## AsSbZr (No. 58)
r2SCAN+rVV10 results
volumetric mass density: 7.34 g/cc
energy relative to the most stable decomposition products: 51 meV/atom
cohesive energy: 4.80 eV/atom
D(E_F): 0.20 per eV per atom

## ScGaAl2O6 (Cm), (40-1) surface
r²SCAN results
surface formation energy: 1.12 J/m^2

## As5CuSn3 (No. 194)
r2SCAN+rVV10 results
volumetric mass density: 5.81 g/cc
energy relative to the most stable decomposition products: 205 meV/atom
cohesive energy: 3.20 eV/atom
D(E_F): 0.46 per eV per atom

## O12Ti6V (No. 1)
HSE06 results
net spin moment: 0.00 Bohr magnetons per atom

## FeF3 (I41/amd)
r2SCAN+U results
magnetization allowing for noncollinear spins: 0.00 T
m_net per magnetic atom (spins free to rotate): 0.00 μB

## ZrNi2 (Fd-3m)
r²SCAN results
bulk modulus B: 181 GPa

## F6FeO6Ta3 (No. 2)
r2SCAN+U+rVV10 results
average volume per atom: 13.5 Å³/atom

## Ga2Ni3Sb4 (No. 139)
r2SCAN+rVV10 results
net spin moment: 0.00 Bohr magnetons per atom

## Ni2O5Si (No. 5)
r2SCAN+U results
net spin moment: 0.00 Bohr magnetons per atom

## Li2CuO2 (lithium cuprate) (No. 71)
r2SCAN+U results
maximum local magnetic moment: 0.66 μB
magnetic polarization J: 0.00 T
ferromagnetic stabilization energy relative to the lowest competing magnetic order: -3 meV per magnetic atom
experiment: ordered moment = 0.96 μB (for Cu, with the whole moment ascribed to copper, at 1.5 K, by neutron diffraction, on a powder), saturation moment per atom = 0.198 μB (single crystal, in a saturating field, 1.45 K, pulsed-field magnetization to 60 T)

## VCr3Ni3 (Amm2)
r²SCAN results
volumetric mass density: 7.69 g/cc
energy relative to the most stable decomposition products: 118 meV/atom
cohesive energy: 4.17 eV/atom
D(E_F): 0.52 per eV per atom

## Bi2LuV (No. 164)
r2SCAN+rVV10 results
remark: the magnetic order is undecided
maximum local magnetic moment: 2.36 μB
magnetic polarization J: 0.00 T
Fermi-level spin polarization magnitude: 0.00 %
ferromagnetic stabilization energy relative to the lowest competing magnetic order: -2 meV per magnetic atom

## NiO5RhSc (No. 139)
r2SCAN+U results
heat of formation: -1.58 eV/atom

## BaO4Ti2 (No. 71)
r2SCAN+U results
net spin moment: 0.00 Bohr magnetons per atom

## Ni2O5Sc2 (No. 2)
r2SCAN+U results
average volume per atom: 10.8 Å³/atom

## La4Ni5Ru (No. 12), double counting: fixed, bands: r2scan, kelvin: 600
r2SCAN+DMFT at 600 K with a fixed double counting results
relative DMFT spectral weight of the magnetic ions at the poorer gap edge (taken as 0 for no gap or a gap set by a wide band): 0.00 %

## B2S2Se (No. 122)
r2SCAN+rVV10 results
average volume per atom: 20.1 Å³/atom

## KCuWS4 (I-4)
r²SCAN results
heat of formation: -0.86 eV/atom

## C2Ti3Zn MAX phase
r²SCAN results
heat of formation: -0.77 eV/atom

## hexagonal FeGeNi
r²SCAN results
heat of formation: -0.13 eV/atom

## AsCsRb2 (No. 225)
r²SCAN results
heat of formation: -0.40 eV/atom

## TaFe3 (P4/mmm)
r²SCAN results
heat of formation: 0.00 eV/atom

## Al5Be4In4LiN20Si6 (No. 7)
r²SCAN results
bulk modulus B: 197 GPa

## NaBaPoBr (P4/nmm), (102) surface
r²SCAN results
ionization potential (IP): 4.44 eV